Computed values

## Ta₂O₅ (space group #59), Si_O (site 1 of 3), 2.5% Si doping
HSE12s results
theoretical largest energy gap near the Fermi level: 1.921 eV
theoretical energy gap between occupied and unoccupied states: 0.844 eV
experiment: undoped Ta2O5 (phase not stated): band gap = 4.2 eV (300 K)

## Pb2AuI7 (space group P-1), neutral I interstitial, 30-atom cell
SOGGA results
theoretical largest energy gap near the Fermi level: 0.293 eV
theoretical energy gap between occupied and unoccupied states: 0.000 eV

## CaBi₂O₆ (space group #136), neutral Hᵢ, 36 atoms per supercell
r²SCAN results
theoretical largest energy gap near the Fermi level: 0.307 eV
theoretical energy gap between occupied and unoccupied states: 0.000 eV

## orthorhombic LaInO₃ (space group #62), Lu_La, 1 of 8 replaced
GGA-PBEsol results
theoretical largest energy gap near the Fermi level: 2.795 eV
theoretical energy gap between occupied and unoccupied states: 2.795 eV

## InGaN2 (space group Pm), Zn substituting for Ga (site 2 of 3), 1 in 6
HSE results
theoretical largest energy gap near the Fermi level: 1.068 eV
theoretical energy gap between occupied and unoccupied states: 0.000 eV
experiment: In0.5Ga0.5N (alloy, wurtzite, P63mc): band gap = 1.75 eV (film, 295 K, optical absorption)

## Cs₃PS₃ (space group #160), neutral Liᵢ, 56 atoms per supercell
HSE results
theoretical largest energy gap near the Fermi level: 1.750 eV
theoretical energy gap between occupied and unoccupied states: 1.750 eV
total magnetic moment per cell: 1 μ_B
largest local magnetic moment (spin contribution): 0.312 μ_B

## K2SrTa2O7 (space group I4/mmm), S substituting for O (site 1 of 3), 1 in 14
TM results
theoretical largest energy gap near the Fermi level: 1.823 eV
theoretical energy gap between occupied and unoccupied states: 1.823 eV
experiment: K2SrTa2O7 (I4/mmm): optical gap = 3.8 eV (roughly, at an unstated temperature, by diffuse reflectance, on a powder)

## wolframite-type ScTaO4 (space group P2/c), Ce substituting for Sc, 1 in 4
HSE results
theoretical largest energy gap near the Fermi level: 3.195 eV
theoretical energy gap between occupied and unoccupied states: 2.418 eV
total magnetic moment per cell: 1 μ_B
largest local magnetic moment (spin contribution): 0.974 μ_B

## Mg₈C₈GeN₁₅ (space group #1), intermediate pair configuration
TM results
theoretical largest energy gap near the Fermi level: 1.348 eV
theoretical energy gap between occupied and unoccupied states: 1.348 eV

## LiCaGaF₆ (space group #149), neutral V_F, 27 atoms per supercell
HISS results
theoretical largest energy gap near the Fermi level: 5.659 eV
theoretical energy gap between occupied and unoccupied states: 2.505 eV
total magnetic moment per cell: 1 μ_B
largest local magnetic moment (spin contribution): 0.175 μ_B

## Al₃PAsSb (space group #1), Ge_Al (site 6 of 6), 1 of 24 replaced
HSE results
theoretical largest energy gap near the Fermi level: 1.285 eV
theoretical energy gap between occupied and unoccupied states: 0.000 eV

## H-type La₂Si₂O₇, Lu_La (site 1 of 4), 1 of 8 replaced
GGA-PBEsol results
theoretical largest energy gap near the Fermi level: 4.679 eV
theoretical energy gap between occupied and unoccupied states: 4.679 eV